Computed values

formula; symmetry; case; experiment; method; remark; result
Al2 In1; P-3m1, No. 164; -; -; PET-MAD-S 1.6 (machine-learned potential); -; cell volume per atom 19.2 Å3/atom
Bi1 Th1; R-3m, No. 166; -; -; OFR2; -; cell volume per atom 30.2 Å3/atom
NiB; Cmcm; -; a = 2.93 Å (oC8, on the paper's own axes), density 7.13 g/cm³ (CrB type); r²SCAN; -; "a 2.920 Å; unit-cell parameter b 7.307 Å; c-axis lattice parameter 2.962 Å; mass density 7.306 g/cm³; mean nearest-neighbor separation 1.934 Å"
ZrTiGeSi3; C2; +3.6% uniaxial strain along [001]; -; LDA; -; "density of states N(E) averaged over approximately E_F ± 0.2 eV 0.364 states/eV per atom; E_strained − E_unstrained 17.13 meV atom⁻¹; axial stress under uniaxial loading (tensile positive) 9.768 GPa"
Cu2 O2 Se2 Sr2 Zn1; I4/mmm, No. 139; -; -; MACE-MPA-0 (machine-learned potential); -; "modulus of rigidity (Hill average) 23.63 GPa; VRH Young's modulus 63.50 GPa; C11 132.3 GPa; C12 64.72 GPa; C13 37.63 GPa; C33 87.36 GPa"
C2 Si1 Ti3; P6_3/mmc, No. 194; +1% biaxial strain in the (10-10) plane; -; HSEsol; -; "density of states N(E) averaged over approximately E_F ± 0.4 eV 0.248 states/eV per atom; E_strained − E_unstrained 3.380 meV atom⁻¹; mean in-plane stress (negative in compression) 4.616 GPa"
orthorhombic tridymite (SiO2); C222_1, No. 20; -2% uniaxial strain along [100]; unstrained SiO2 (C2221): volume 15.08 Å³/atom (diffraction); non-SCC DFTB (tight binding); -; cell volume per atom 13.5 Å3/atom
Mn2 S6 Ti1; C2/m, No. 12; at 1 GPa; -; rev-vdW-DF2; -; cell volume per atom 17.6 Å3/atom
Ga2 Se2 Te1; I4_1md, No. 109; -; -; r2SCANh; -; calculated lowest direct band-gap energy E_dir 2.747 eV
Cd3Mg2Se4Te; Imm2; -; -; GGA-PBEsol; -; K_0 47 GPa
Al3 Ni1 Pt2; P-4m2, No. 115; -; -; GGA-PBEsol; -; cell volume per atom 16.4 Å3/atom
C18H10Cl2As2; P2_1/c, No. 14; -; -; HSE06+D3; -; calculated band gap 3.48 eV
C10H8I2N2Pt; C2/c, No. 15; at 2 GPa; -; HSE06+D3(BJ); -; calculated band gap 2.37 eV
Cu1 O6 Pt1 Sr3; C2/c, No. 15; -; -; GGA-PBEsol; -; E_f -1.95 eV per atom
Hf1 U2; P6/mmm, No. 191; -; -; vdW-DF-cx; -; "density of states N(E) averaged over approximately E_F ± 0.2 eV 1.757 states/eV per atom; ⟨v_F⟩ 2.101 10⁵ m/s"
Cd1 Hg2 Te5 Zn2; R3m, No. 160; -; -; Stillinger-Weber (force field); -; lowest optical-branch frequency at the BZ center (negative for an imaginary mode) 25.02 1/cm
C2H2N4O12; P2_1/c, No. 14; +2.4% biaxial strain in the (010) plane; unstrained C2H2N4O12 (P21/c): volume 11.43 Å³/atom (173 K, diffraction); PET-OMat-S+D3(BJ) (machine-learned potential); -; cell volume per atom 12.4 Å3/atom
TaW2Al; Fm-3m; -; -; GGA-PBEsol; -; lowest optical-branch frequency at the BZ center (negative for an imaginary mode) 112.7 1/cm
O6 Sb1 Y1 Zn2; R3, No. 146; -; -; GGA-PBEsol; -; cell volume per atom 11.9 Å3/atom
tetragonal YNbO4; I41/a; +2% biaxial strain in the (001) plane, other dimensions held; -; GGA-PBEsol; doubtful; directional harmonic mean hole mass ⟨1/m_h*⟩⁻¹ 2.077 m_0
Ca2FeMoO6; Fm-3m; -; Ca2FeMoO6 (monoclinic double perovskite, P21/c): saturation moment per atom 0.37 μB (ceramic, SQUID magnetometry); WC; -; total magnetic moment per atom 0.11 μB per atom
Al1 Br1 O1; Pmmn, No. 59; -; -; r2SCAN+D3(BJ); -; electron effective mass 0.33 m_0
C10H15N3O8; P1, No. 1; -; -; HSE06+D3; -; "a 5.264 Å; unit-cell parameter b 7.640 Å; c-axis lattice parameter 8.365 Å; mass density 1.655 g/cm³; mean nearest-neighbor separation 1.103 Å"
Al5 Ir2 Ti1; I4/mmm, No. 139; -; -; GGA-PBEsol; -; "density of states N(E) averaged over approximately E_F ± 0.2 eV 0.412 states/eV per atom; modulus of rigidity (Hill average) 93.88 GPa; VRH Young's modulus 232.4 GPa; C11 269.6 GPa; C12 103.4 GPa; C13 93.27 GPa"